First-principles data

Task: estimate the HSE06 result for CaAgI3 (C2/m).
Answer: theoretical smallest direct gap 3.87 eV

Q: What does PBE give for MnO₂ (R3̄m, rhombohedral)?
A: The maximum local moment m_max is 2.45 μB, the saturation magnetisation μ_0M_s is 0.00 T and the energy of the lowest non-ferromagnetic order relative to the ferromagnetic state is -13 meV per magnetic atom.
Experimentally, MnO2 (rutile, P42/mnm) has an ordered moment of 2.34 μB (for Mn, neutron scattering).

Q: What does r²SCAN give for Cu3Au-type Pd₃Mn?
A: The maximum local moment m_max is 4.18 μB, the saturation magnetisation μ_0M_s is 0.98 T and the Fermi-level spin polarization magnitude is 43 %.
Measurements on Pd3Mn (long-period Cu3Au-type superlattice, I4/mmm) find an ordered moment of 4.1 μB (powder, for Mn, neutron diffraction).

Task: estimate the r²SCAN result for Cu₂RbF₇ (P2/c, monoclinic).
Answer: net magnetization 0.00 μB/atom

Q: What does r²SCAN+rVV10 give for AlSiSe (R3̄m, rhombohedral)?
A: The average volume per atom is 23.4 Å3/atom.

Q: What does r²SCAN give for Co₂BaSi₂ (I4/mmm, tetragonal)?
A: The average volume per atom is 18.7 Å3/atom.

Q: What does r²SCAN+rVV10 give for IO₃ (R3̄, rhombohedral)?
A: The average volume per atom is 12.4 Å3/atom.

Task: estimate the r²SCAN result for TlGd₂EuN (P4/mmm, tetragonal).
Answer: average volume per atom 24.0 Å3/atom

Task: estimate the r²SCAN result for V2Pt (I4/mmm).
Answer: formation enthalpy -0.39 eV/atom

Task: estimate the r²SCAN result for Li2Mg3Mn2N4 (Pmm2).
Answer: maximum local moment m_max 3.35 μB and saturation magnetisation μ_0M_s 0.00 T

Q: What does r²SCAN+rVV10 give for Ba4InSbTe4 (P3m1)?
A: The D_calc is 5.18 g/cm³ and the cohesive energy is 4.07 eV/atom.

Q: What does r²SCAN give for NaBF4 (I41/a)?
A: The average volume per atom is 10.7 Å3/atom.
As measured, NaBF4 (Cmcm) has a volume of 12.11 Å³/atom (diffraction).

Q: What does PBE give for huntite-type ErAl₃B₄O₁₂?
A: The D_calc is 4.37 g/cm³ and the energy relative to competing phases is 4 meV/atom.

Task: estimate the r²SCAN result for TcBaO₃ (Pm3̄m, cubic).
Answer: average volume per atom 13.2 Å3/atom

Task: estimate the r²SCAN+rVV10 result for V₂Nb₂O₇F₅ (P1, triclinic).
Answer: average volume per atom 17.0 Å3/atom

Task: estimate the r²SCAN result for Sn₈Ba₃Li₄ (C2/m, monoclinic).
Answer: formation enthalpy -0.59 eV/atom

Task: estimate the HSE06 result for HfLuRbO₄ (P2₁/m, monoclinic).
Answer: net magnetization 0.00 μB/atom

Q: What does r²SCAN+rVV10 with independent particles and HSE06's gap, at long wavelengths give for CsMgP (P4/nmm) (gap: HSE06, wavelength: 589, thickness: 500)?
A: The independent-particle refractive index in the long-wavelength limit is 2.47 and the static birefringence Δn (IPA) is 0.030.

Q: What does r²SCAN+rVV10 give for PtBe₂Rb₂Se₄ (Cmc2₁, orthorhombic) (no spin)?
A: The average volume per atom is 23.9 Å3/atom.

Task: estimate the r²SCAN result for Mn₂Bi₂Sr₃O₉ (Imm2, orthorhombic).
Answer: D_calc 6.62 g/cm³, energy relative to competing phases 62 meV/atom, cohesive energy 4.88 eV/atom and DOS at the Fermi level 0.09 per eV per atom

Task: estimate the r²SCAN+rVV10 result for NiCl₃ (P1̄, triclinic).
Answer: D_calc 3.30 g/cm³, energy relative to competing phases 68 meV/atom and cohesive energy 3.04 eV/atom

Task: estimate the r²SCAN+rVV10 result for Mn₂SbO₆ (P4₂/mnm, tetragonal).
Answer: average volume per atom 10.3 Å3/atom

Q: What does optB86b-vdW give for NaSiO2(OH) (P1)?
A: The average volume per atom is 11.7 Å3/atom.

Q: What does r²SCAN give for Ba₃GeO₅ (I4/mcm, tetragonal)?
A: The theoretical VBM–CBM gap is 3.65 eV.

Q: What does r²SCAN give for WGaYO₆ (P312, trigonal)?
A: The B_0 is 165 GPa.

Task: estimate the PBE result for Cd₃Cu₂P₁₀ (R3m, rhombohedral).
Answer: formation enthalpy -0.15 eV/atom

Task: estimate the PBE result for hexagonal LiBH₄.
Answer: formation enthalpy -0.31 eV/atom
When LiBH4 (Pnma) is measured, the formation enthalpy is -186.6 kJ/mol (298 K).

Task: estimate the r²SCAN+rVV10 result for PbCuTeO4 (Cc).
Answer: average volume per atom 14.9 Å3/atom

Task: estimate the r²SCAN result for GaPdIrMg (F4̄3m, cubic).
Answer: average volume per atom 14.4 Å3/atom

Q: What does HSE06 give for Cs2SnI4Br2 (Imm2)?
A: The theoretical VBM–CBM gap is 1.06 eV.
In experiments on Cs2SnI4Br2 (alloy, Fm-3m), the band gap is 1.4 eV (film, from diffuse reflectance spectra).

Task: estimate the r²SCAN+rVV10 result for PbFCl-type CaBrF (P4/nmm, tetragonal).
Answer: D_calc 3.89 g/cm³, energy relative to competing phases -42 meV/atom and cohesive energy 4.86 eV/atom

Task: estimate the G₀W₀@HSE06 result for CsAu2As (Imma) (start: HSE06).
Answer: smallest direct quasiparticle gap from G0W0 on top of HSE06 2.43 eV and E_g^dir − E_g (HSE06+G0W0) 0.18 eV